Computed values

Er$_{3}$SiO$_{4}$(SeO$_{3}$)$_{2}$F (Pnna)
functional: r2SCAN
electric field gradient V$_{zz}$ at Si: -2.41 ×10²¹ V/m²
asymmetry parameter η of the Si EFG tensor: 0.13
electric field gradient V$_{zz}$ at Se: -35.9 ×10²¹ V/m²
asymmetry parameter η of the Se EFG tensor: 0.11
electric field gradient V$_{zz}$ at F: 3.58 ×10²¹ V/m²
asymmetry parameter η of the F EFG tensor: 0.35

Y4PdIn12 (Im-3m)
functional: r2SCAN
calculated VBM–CBM gap: 0.0 eV

NbVCu2Si4 (P4mm)
functional: r2SCAN
interband contribution to ε$_{2}$ at 0.5 eV: 12
interband contribution to ε$_{2}$ at 0.75 eV: 24
interband contribution to ε$_{2}$ at 1 eV: 29
interband contribution to ε$_{2}$ at 1.25 eV: 23
interband contribution to ε$_{2}$ at 1.5 eV: 21
interband contribution to ε$_{2}$ at 2 eV: 31

Ni$_{3}$RhB$_{2}$ (C2/m)
functional: r2SCAN
number of 3d electrons per nickel atom in filled states: 8.8
centroid of the occupied Ni 3d PDOS (E$_{F}$ = 0): -2.37 eV
number of 4d electrons per rhodium atom in filled states: 8.3
centroid of the occupied Rh 4d PDOS (E$_{F}$ = 0): -2.99 eV
number of 2p electrons per boron atom in filled states: 2.6
centroid of the occupied B 2p PDOS (E$_{F}$ = 0): -4.71 eV

La$_{6}$ZnAl$_{5}$ (Cmmm)
functional: r2SCAN
Bader volume averaged over La sites: 25.5 Å³
Bader volume averaged over Zn sites: 26.1 Å³
Bader volume averaged over Al sites: 30.5 Å³

C$_{3}$H$_{14}$AgClN$_{6}$OS$_{3}$ (P$\bar{1}$)
functional: r²SCAN+rVV10
m$_{h}$* (∥ a): 1.8 m0

Rb$_{2}$WOCl$_{5}$ (I4mm)
functional: r²SCAN+U+rVV10
Bader volume averaged over Rb sites: 27.1 Å³
Bader volume averaged over W sites: 11.6 Å³
Bader volume averaged over O sites: 20.0 Å³
Bader volume averaged over Cl sites: 29.8 Å³

Co3B7O13Br (F222)
functional: r²SCAN+U
cell volume per atom: 9 A^3/atom
measured: Co3B7O13Br (Pca21): volume 9.26 Å³/atom (diffraction)

C$_{18}$H$_{14}$N$_{2}$O$_{2}$ (P$\bar{1}$)
functional: r²SCAN+rVV10
number of 2p electrons per carbon atom in filled states: 2.7
centre of gravity of the occupied C 2p states with respect to the top of the valence band: -5.46 eV
number of 1s electrons per hydrogen atom in filled states: 0.7
centre of gravity of the occupied H 1s states with respect to the top of the valence band: -6.55 eV
number of 2p electrons per oxygen atom in filled states: 4.4
centre of gravity of the occupied O 2p states with respect to the top of the valence band: -4.52 eV

MnOsSb$_{2}$O$_{6}$ (P2$_{1}$/c)
functional: r²SCAN+U shifted to the HSE06 gap
principal refractive index at 589 nm (axis nearly normal to the ab plane): 2.54
refractive index for 589 nm light polarised parallel to the b-axis: 2.60
index of refraction at 8° to the a-axis for a wavelength of 589 nm: 2.65

Tc$_{6}$PdPt (P$\bar{6}$m2)
functional: r2SCAN
plasma frequency ω$_{p}$: 5.36 eV
v$_{F}$,rms: 6.66 ×10⁵ m/s
bulk resistivity × electron mean free path: 12.1 ×10⁻¹⁶ Ω m²
minimum plasma frequency: 5.01 eV
Drude plasma energy (maximum over directions): 5.99 eV
ρ$_{0λ}$ along the best axis: 9.30 ×10⁻¹⁶ Ω m²

Li$_{2}$Cd$_{3}$(SeO$_{3}$)$_{4}$ (P$\bar{1}$)
functional: r2SCAN
Bader volume averaged over Li sites: 3.2 Å³
Bader volume averaged over Cd sites: 14.9 Å³
Bader volume averaged over Se sites: 17.2 Å³
Bader volume averaged over O sites: 15.6 Å³

BaSrZnS$_{3}$ (Pnma)
functional: r²SCAN+rVV10
electric field gradient V$_{zz}$ at Ba: 3.11 ×10²¹ V/m²
asymmetry parameter η of the Ba EFG tensor: 0.84
absolute value of eQV_zz/h at the barium nucleus: 17.7 MHz
highest NQR transition frequency for Ba: 9.84 MHz
electric field gradient V$_{zz}$ at Sr: 3.72 ×10²¹ V/m²
asymmetry parameter η of the Sr EFG tensor: 0.73

Y$_{6}$Si$_{2}$BiTe$_{3}$ (C2/m)
functional: r²SCAN+rVV10
shear modulus: 42.1 GPa
elastic modulus: 104 GPa
Poisson's ratio (μ): 0.23
mass density: 5.79 g cm⁻³
B: 65.1 GPa
universal anisotropy: 0.71

Ti4Ta2C3Sb3 (C2/c)
functional: r2SCAN
Bader volume averaged over Ti sites: 9.6 Å³
Bader volume averaged over Ta sites: 13.7 Å³
Bader volume averaged over C sites: 13.4 Å³
Bader volume averaged over Sb sites: 25.5 Å³

Sc$_{4}$NiIr$_{2}$Zn (R$\bar{3}$m)
functional: r2SCAN
formation enthalpy: -0.8 eV/atom